With r2SCAN+U+rVV10, we obtain for Mo2FeTlO8 (Pnma, #62) a K0 of 26 GPa.
With r2SCAN meta-GGA, we obtain for a (0 0 1)-oriented Cr4Zr2Si5 surface (Ibam, #72) a work function φ of 3.86 eV.
Calculations on N2SeS2O2 (C2/c, #15) with r2SCAN+rVV10 yield a ΔEf of -0.11 eV/atom.
Calculations on Ba2Ru7O18 (P-1) with r2SCAN meta-GGA yield a volume per atom of 12.1 Å³ per atom.
Calculations on an Ag interstitial defect in HfZn2O4 (C2/m, #12) with the study of a defect (r2SCAN, against HSE06's band edges) yield a defect formation energy E_f (EF at midgap, most favorable chemical potentials) of 1.59 eV and an interstitial formation energy at mid-gap (elemental reference) of 1.59 eV.
With the study of adsorption in HSE06 (starting from r2SCAN's structures), we obtain for a (1 1 0)-oriented K5C3N6 surface (Im-3m, #229) an adsorption energy E_ads of O at the HSE06 level of 1.991 eV.
With r2SCAN+rVV10, we obtain for a (0 1 0)-oriented SnK4Se4 surface (Pnma, #62) an E_surf of 0.34 J m⁻².
Calculations on Ba2SbH (R-3m, #166) with r2SCAN+rVV10 yield a K0 of 24 GPa.
Calculations on GaRu4Mn2Ge (R-3m, #166) with r2SCAN meta-GGA yield a volume per atom of 13.3 Å³ per atom.
Calculations on a (1 0 5)-oriented Bi2ZnBa surface (I4/mmm, #139) with r2SCAN meta-GGA (remark: on the Bi side of (105), next to Ba and Bi) yield an activation barrier Ea for H2(ads) dissociation calculated with the r2SCAN functional of 0.86 eV, a dissociative adsorption barrier of gas-phase H2 (r2SCAN) of 0.715 eV, an adsorption energy ΔE_ads of H2 dissociated into neighboring fragments, calculated with r2SCAN of 0.55 eV and an ETS for H2 dissociation in r2SCAN of 0.71 eV.
With r2SCAN meta-GGA, we obtain for Mg2As2O7 (C2) a volume per atom of 11.8 Å³ per atom. When Mg2As2O7 (C2/m) is measured, the volume is 11.77 Å³/atom (diffraction).
Calculations on Ca2SnO4 (calcium orthostannate) (Pbam, #55) with DD-r2SCANH with spin-orbit coupling yield a theoretical energy gap of 5.74 eV. In the lab, it shows a band gap of 5.05 eV.